Computed values

aluminum oxide (Al₂O₃) (R-3, No. 148), Hᵢ[0], 40 atoms per supercell
functional: DFT-PBE
calculated largest energy gap near the Fermi level: 5.867 eV
calculated energy of the lowest unoccupied state relative to the highest occupied state: 0.000 eV
expt.: undoped Al2O3 (α, corundum, R-3c): band gap = 8.75 eV

RuCoGeSi(100) surface (P2₁, No. 4), 13.9 Å thin film
functional: DFT-PBEsol
net spin moment: 0.07 μB/atom

GeSb2Se2Te2 (R3m)
functional: r²SCAN+rVV10
lattice parameter a: 4.125 Å
cell parameter along the c axis: 40.56 Å

orthorhombic PbO
functional: rVV10
V/N: 20.0 Å^3/atom
expt.: volume = 19.22 Å³/atom (diffraction)

rubidium molybdenum ruthenium arsenide (RbMoRuAs₂) (I-4m2, No. 119)
functional: DFT-PBE
electronic DOS in a window of about ±0.2 eV centered on the Fermi energy: 0.604 states/eV per atom

LiAgCl2 (R3m), Te substituting for Cl (next to 1 Ag and 3 Li), 1 in 14
functional: DFT-PBEsol
net magnetic moment of the simulation cell (spin only): 0.999 Bohr magnetons
highest spin magnetic moment among all atomic sites: 0.344 Bohr magnetons

Mg2GeSiO6 (R3), neutral Ge vacancy, 40-atom cell, from the pure elements
functional: PET-OMat-S (machine-learned potential)
formation enthalpy: 9.89 eV

ordered Mg₀.₆Zn₀.₄O (C2/m, No. 12)
functional: DFT-PBE
CBM effective mass: 0.28 m_0

Sc-Zr-Ga compound ScZrGa₂ (Pmmm, No. 47), (110) surface, 4.8 Å thin film
functional: DFT-PBEsol
specific surface energy: 1.50 J/m2

In₅P₂AsSb₂ (Cm, No. 8), V(In)[0] (next to 1 As and 3 Sb), 30-atom cell, chemical potentials of the pure elements
functional: DFT-PBEsol
remark: doubtful
formation enthalpy: 1.58 eV

Ba2H3NO6 (P-62m), Na substituting for Ba, 1 in 4
functional: DFT-PBEsol
net magnetic moment of the simulation cell (spin only): 0.999 Bohr magnetons
highest spin magnetic moment among all atomic sites: 0.135 Bohr magnetons

GeSb₂S₂Te₂ (R3m, No. 160), 2D slab, 2L
functional: rev-vdW-DF2
mean nearest-neighbour distance: 2.829 Å
vertical distance between the top and bottom atoms: 23.84 Å
avg. interlayer spacing: 13.36 Å

Tl2VCS (P-6m2)
functional: DFT-PBEsol
bulk elastic modulus: 80 GPa

Cu-Al compound Cu₂Al₃, (0001)-cut slab, ~10 Å thick
functional: DFT-PBE
vacuum work function: 4.34 eV

Sc2O3, (0001) film, about 7 Å thick, with Se for the outermost O
functional: HSE03
remark: doubtful: this k-mesh is coarse for a metal
vacuum work function: 4.77 eV

magnesium tin sulfide (Mg₂SnS₃) (Immm, No. 71)
functional: DFT-r2SCAN
V/N: 20.3 Å^3/atom

gallium aluminum nitride (Ga₂AlN₃) (P6₃mc, No. 186), V(N)[0] (next to 3 Al and 1 Ga), 36 atoms per supercell
functional: DFT (LDA)
remark: doubtful
net magnetic moment of the simulation cell (spin only): 0.001 Bohr magnetons
highest spin magnetic moment among all atomic sites: 0.000 Bohr magnetons

Rb₄PCl(100) surface (Pmn2₁, No. 31), 10.7 Å thin film
functional: PET-OMat-S (machine-learned potential)
specific surface energy: 0.13 J/m2

ordered Mg₀.₅Zn₀.₅O(010) surface (Pmmn, No. 59), 8.5 Å thin film
functional: revPBE+D3(BJ)
calculated minimum direct band gap: 2.413 eV
expt.: Mg0.5Zn0.5O (alloy, P63mc): band gap = 4.5 eV (film)

Mg-Au-Al compound MgAu₂Al (P6₃/mmc, No. 194), (10-10) surface, 3.8 Å thin film
functional: r²SCAN+D3(BJ)-ATM
vacuum work function: 4.14 eV

Sb2S3 (C2/m), P substituting for S (3-fold site), 1 in 18
functional: r²SCAN+rVV10
calculated largest energy gap near the Fermi level: 0.827 eV
calculated energy of the lowest unoccupied state relative to the highest occupied state: 0.000 eV
expt.: undoped Sb2S3 (Pnma): band gap = 1.62 eV

TiMoWNiGe₈ (Pm, No. 6)
functional: DFT-PBE
electronic DOS in a window of about ±0.4 eV centered on the Fermi energy: 0.359 states/eV per atom
mixing energy relative to TiMo₂NiGe₈ and TiW₂NiGe₈ in the Pm structure: 0.758 meV/atom

In₂GaAl₃P₃As₃(010) surface (Cm, No. 8), 18.2 Å thin film
functional: WC
remark: doubtful: it includes the strain energy of another functional's geometry
specific surface energy: 0.81 J/m2

SbSBr (Pnma)
functional: PBE+D3
calculated largest energy gap near the Fermi level: 1.642 eV
calculated energy of the lowest unoccupied state relative to the highest occupied state: 1.642 eV
expt.: band gap = 2.2 eV (single crystal, photoconductivity spectrum)

ordered CdSe₀.₅Te₀.₅(11-20) surface (P3m1, No. 156), 13.3 Å thin film
functional: DFT (LDA)
ionisation energy: 5.51 eV

indium gallium nitride (InGa₅N₆) (P31m, No. 157), (10-10) surface, 4.9 Å thin film
functional: DFT-PBEsol
electron affinity (EA): 4.62 eV

NiAs-type PtSn(10-10) surface, 7.1 Å thin film
functional: DFT-PBEsol
specific surface energy: 1.10 J/m2

α-Ta₂C (P-3m1, No. 164)
functional: DFT-PBEsol
lattice parameter a: 3.097 Å
cell parameter along the c axis: 4.923 Å
crystallographic density D_x: 15.18 g/cm3
mean nearest-neighbour distance: 2.179 Å
shortest interatomic distance: 2.179 Å
expt.: a = 3.097, c = 4.94 Å, density = 15.1 g/cm³ (298 K)

Ga₃AlN₂As₂ (Cmm2, No. 35), N(As)[0], 32-atom cell, chemical potentials of the pure elements
functional: PBE+D3(BJ)
remark: doubtful: it includes the strain energy of another functional's geometry
formation enthalpy: -1.14 eV

HfZrN₂I₂ (R3m, No. 160), V(Zr)[0], 24 atoms per supercell
functional: PBE+D3(BJ)
remark: doubtful: the moment doesn't fit the electron count, so bands are partly filled on this k-mesh
net magnetic moment of the simulation cell (spin only): 1.259 Bohr magnetons
highest spin magnetic moment among all atomic sites: 0.389 Bohr magnetons

zirconium titanium niobium nitride (ZrTi₂NbN₄) (R3m, No. 160), (11-20) surface, 7.7 Å thin film
functional: DFT-PBE
vacuum work function: 3.09 eV

strontium gold oxide (SrAu₂O₄) (I4₁/a, No. 88), Auᵢ[0], 28-atom cell, chemical potentials of the pure elements
functional: DFT-r2SCAN
remark: doubtful
formation enthalpy: 4.99 eV